First-principles data

crystal & space group & system & theory & remark & result & expt. \\
\hline
Mg6S3Te2Se & P31m & - & PET-OMAD-S (machine-learned potential) & - & V/N 26 Å³/atom & - \\
AlGa₂P₃ & Imm2 & on the lattice of Ga2AlAs3 & HSE06@PBE & - & calculated Eg^dir 1.755 eV & - \\
AlCoCu & F4̄3m & - & GGA-PBEsol & - & total magnetic moment per atom 0.0 μB/atom & - \\
AsBaLi & P6̄m2 & +1.2% biaxial strain in the (0001) plane & r²SCAN & doubtful & lowest optical-branch frequency at the BZ center (negative for an imaginary mode) 79.78 cm-1 & - \\
AuIn₈Pd & C222 & - & GGA-PBE & - & DOS within ~0.2 eV of EF 0.441 states/eV per atom & - \\
As₃O₁₄PSi₂ & P1 & -1% biaxial strain in the (001) plane & RPBE & - & effective mass of electrons 0.51 m0 & - \\
LiPd₂Sn & Fm3̄m & - & GGA-PBE & - & V/N 16 Å³/atom & volume 15.36 Å³/atom (diffraction) \\
titanium orthosilicate & Pmn2₁ & - & rigid-ion Morse (force field) & - & V/N 9 Å³/atom & - \\
Ge₂HfO₈Zr & P2 & on the lattice of HfZrTi2O8 & LDA & - & effective mass of electrons 0.59 m0 & - \\
zinc arsenide & Ia3̄ & +2% biaxial strain in the (001) plane & GGA-PBE & - & density ρ 5.330 g/cm³; ⟨dNN⟩ 2.496 Å; smallest first-neighbour distance of arsenic 2.479 Å; longest As bond length in the first coordination shell 2.600 Å; ε⊥ (normal to the (001) plane) -2.298 % & unstrained Zn3As2 (phase not stated): density 5.53 g/cm³ (300 K) \\
AsFeRe & P6̄2m & on the lattice of MnFeAs & GGA-PBE & - & total magnetic moment per atom 0.6 μB/atom & - \\
AuBiCuSn & P3m1 & - & GGA-PBE & without LO-TO splitting & top zone-centre optical mode 179 cm-1 & - \\